Simulation summary

Compound  Space group  Case  Theory  Result  expt.
alpha-Zn2BaAs2  -  -  PBEsol  formation energy -0.69 eV per atom  -
In2Ag2GeSe6  Cc, No. 9  -  r2SCAN  volume 26.9 Å³ per atom  volume = 25.76 Å³/atom (diffraction)
layered Cs3Sb2I9  -  -  PBE  computed least direct gap 1.57 eV  -
K2MgC2O6  R-3m, No. 166  -  r2SCAN  elastic constant C33 64.0 GPa; elastic constant C44 10.0 GPa; elastic constant C66 61.8 GPa  -
Cr2GeC MAX phase  P63/mmc  -  r2SCAN  lattice constant a 3.024 Å; lattice constant c 12.039 Å  a = 2.955, c = 12.107 Å (powder XRD)
hcp Lu  -  -  AM05  longitudinal speed of sound 3.04 km/s; transverse speed of sound 1.84 km/s; Debye temperature 199 K  longitudinal speed of sound = 2.765 km/s (293 K), transverse speed of sound = 1.574 km/s (293 K), Debye temperature = 166 K (298 K)
Co2SiO4  Pnma  -  PBE0  isotropic shear modulus 65.0 GPa; isotropic Young's modulus 170 GPa; isotropic Poisson's ratio 0.307; elastic constant C11 201 GPa; elastic constant C12 99.4 GPa; elastic constant C13 100 GPa  shear modulus = 62 GPa (olivine, single crystal, 298 K, Hill average of single-crystal constants, resonance), Poisson's ratio = 0.317 (300 K, isotropic aggregate average, from elastic constants)
ZnBi2B2O7  Pba2, No. 32  single point on the r2SCAN geometry  G0W0 from PBE  computed least direct gap 4.31 eV  -
defect chalcopyrite Ga2HgS4  -  -  PBE0  formation energy -0.68 eV per atom  -
β-SrCN2  R-3m  -  r2SCAN+D4  formation energy -1.01 eV per atom  SrCN2 (phase not stated): formation enthalpy = -72.5 kcal/mol (298 K)
hydrophilite (CaCl2)  -  -  vdW-DF2  volume 29.0 Å³ per atom  volume = 28.09 Å³/atom (diffraction)
cubic Y2O3  Ia-3, No. 206  -  PBE0  isotropic shear modulus 68.1 GPa; isotropic Young's modulus 177 GPa; isotropic Poisson's ratio 0.302; elastic constant C11 226 GPa; elastic constant C12 111 GPa; elastic constant C13 111 GPa  shear modulus = 67 GPa, Young's modulus = 174 GPa (ceramic), Poisson's ratio = 0.296 (ceramic, dynamic elastic sphere resonance), C11 = 223.6 GPa (single crystal, 295 K, Brillouin spectroscopy), C12 = 112 GPa (cubic)
skutterudite Fe4CeP12  -  -  revTPSS  lattice constant a 7.711 Å  a = 7.792 Å (filled skutterudite, X-ray diffraction)
Ta2Rb3AsS11  Cc, No. 9  geometry: r2SCAN-rVV10  HSE06  computed least direct gap 2.85 eV  optical gap = 2.21 eV (powder, electronic absorption spectroscopy)
ZnTm2BaO5  Pnma, No. 62  -  r2SCANh  electronic permittivity 3.98  -
KOs2O6  Fd-3m  -  r2SCAN  spin moment of Os 0.66 μB  -